Calculated properties

Formula & Symmetry & Method & Remark & Highest optical phonon frequency at Γ [cm^-1] & expt. \\
\hline
monoclinic CoGe & C2/m & r²SCAN & without LO-TO splitting & 361 & - \\
CuPtGaO4 (copper platinum gallium oxide) & Imma, #74 & r²SCAN & without LO-TO splitting & 609 & - \\
Ca3Ir4Si4 (calcium iridium silicide) & I-43m, #217 & r²SCAN & without LO-TO splitting & 466 & - \\
Rb2NaMoF6 & Fm-3m & r2SCAN+U & without LO-TO splitting & 536 & - \\
Y3CuSiSe7 & P63, #173 & r²SCAN & without LO-TO splitting & 446 & - \\
MgAu2F8 (magnesium gold fluoride) & C2/m, #12 & r2SCAN+rVV10 & without LO-TO splitting & 616 & - \\
gallogermanate bromide sodalite (Na4Ga3Ge3O12Br) & - & r²SCAN & without LO-TO splitting & 882 & - \\
CsAgH2 (cesium silver hydride) & I-42d, #122 & r²SCAN & without LO-TO splitting & 1480 & - \\
NiTi4(PO4)6 & R-3, #148 & r2SCAN+U & without LO-TO splitting & 1268 & - \\
Ba4MnSn3O12 (barium manganese tin oxide) & Im-3m, #229 & r2SCAN+U & without LO-TO splitting & 746 & - \\
GaPO2S2 & C2, #5 & r²SCAN & without LO-TO splitting & 1033 & - \\
Sn2O3 (tin oxide) & R-3, #148 & r2SCAN+rVV10 & without LO-TO splitting & 653 & - \\
Pd3S & Cmcm & r²SCAN & without LO-TO splitting & 360 & - \\
Sr7Zr(BO3)6 & R-3, #148 & r²SCAN & without LO-TO splitting & 1368 & - \\
Ni2SiO4 spinel & - & r2SCAN+U & without LO-TO splitting & 838 & highest zone-centre phonon 848 cm⁻¹ (Raman) \\
Bi3AsS6 & P21/m, #11 & r2SCAN+rVV10 & has imaginary modes; without LO-TO splitting & 360 & - \\
CaLaO(BO3) & Pnma, #62 & r²SCAN & without LO-TO splitting & 1301 & - \\
LaBS3 & P21/m, #11 & r²SCAN & without LO-TO splitting & 868 & - \\
α-PbO2 & Pbcn & r²SCAN & without LO-TO splitting & 623 & PbO2 (P42/mnm): highest zone-centre phonon 653 cm⁻¹ (Raman) \\
Cs2MoSe4 (cesium molybdenum selenide) & Pnma, #62 & r2SCAN+rVV10 & without LO-TO splitting & 366 & - \\
Ti2WO6 & C2/m & r2SCAN+U & without LO-TO splitting & 721 & - \\
CaFeSn2O6 (calcium iron tin oxide) & P42/nmc, #137 & r2SCAN+U & without LO-TO splitting & 713 & - \\
InVO(PO4) & P-1 & r2SCAN+U & without LO-TO splitting & 1050 & - \\
SrHgO2 & R-3m & r²SCAN & without LO-TO splitting & 656 & - \\
MgSnP2 & I-42d & r²SCAN & without LO-TO splitting & 365 & - \\
BaLa2GeN4 & Cmcm, #63 & r²SCAN & has imaginary modes; without LO-TO splitting & 744 & - \\
Cs2CoCl4 (cesium cobalt chloride) & Pnma, #62 & r2SCAN+U+rVV10 & without LO-TO splitting & 332 & - \\
CaLaFeO4 (calcium lanthanum iron oxide) & I4mm, #107 & r2SCAN+U & has imaginary modes; without LO-TO splitting & 670 & - \\
K4CdCl6 (potassium cadmium chloride) & R-3c, #167 & r2SCAN+rVV10 & without LO-TO splitting & 234 & - \\
InSbSe & Pm, #6 & r2SCAN+rVV10 & without LO-TO splitting & 214 & - \\
BiSc2MoO8 (bismuth scandium molybdenum oxide) & Cmmm, #65 & r²SCAN & has imaginary modes; without LO-TO splitting & 786 & - \\
ZrV2O7 & Pa-3 & r²SCAN & without LO-TO splitting & 1046 & highest zone-centre phonon 1023 cm⁻¹ (powder, 295 K, Raman) \\